Calculated properties

Mn2Cd3SeTe4 [I-4m2] by PBEsol+U (remark: not the ground state) => calculated energy band gap 0.62 eV
titanium(IV) selenide (TiSe2) [P6_3mc], -0.8% (0001) biaxial strain by PBEsol+DMFT => calculated energy band gap 0.00 eV [lab value: unstrained TiSe2 (1T, normal state (1x1x1), P-3m1): band gap = 0.08 eV (300 K, ARPES)]
RhRuLaAs2 [I-4m2] by DFT (r2SCAN) => calculated energy band gap 0.00 eV
BiIn2YSeS3 [Pm] by hybrid DFT (HSE06) (remark: doubtful: the cells may differ in a second way, such as a distortion that only some of them made, so their differences needn't come from the stated change) => calculated energy band gap 1.29 eV
BaFe2PAs [I4mm], -0.75% uniaxial strain along [100] by hybrid DFT (HSE06) => calculated energy band gap 0.00 eV
B2Al4P5As [P3m1], (0001) in-plane biaxial strain of +1.5%, no out-of-plane cell relaxation by hybrid DFT (HSE06) => calculated energy band gap 1.36 eV
HgPdTl2Br6 [C2/m], using the Tl2PdHgCl6 cell parameters by DFT (r2SCAN) => calculated energy band gap 1.14 eV
In2SbBi [P-4m2] by r2SCAN+rVV10 => calculated energy band gap 0.00 eV
Al2Ga3InSb6 [Pmm2] by DFT-PBEsol => calculated energy band gap 0.17 eV
GaZnCuSe3 [Cm] by HISS+SOC => calculated energy band gap 1.60 eV
Al2NP [R3m] by HSE06+D3(BJ) => calculated energy band gap 0.27 eV
K2AlF5 [P4/mmm] by hybrid DFT (HSE06) => calculated energy band gap 8.50 eV
CdLaHg4 [P4/mmm], using the Mg4LaCd cell parameters by OFR2 => calculated energy band gap 0.00 eV
potassium hexabromotellurate(IV) (K2TeBr6) [I4/m], using the Rb2TeBr6 cell parameters by B3PW91 => calculated energy band gap 3.37 eV [lab value: unstrained K2TeBr6 (P21/c): optical gap = 2.17 eV (optical)]
GaIrLaN [P4/nmm] by r2SCAN+SOC => calculated energy band gap 0.00 eV
SnCaF6 [P312], pressure: 8 GPa by DFT (LDA) => calculated energy band gap 5.67 eV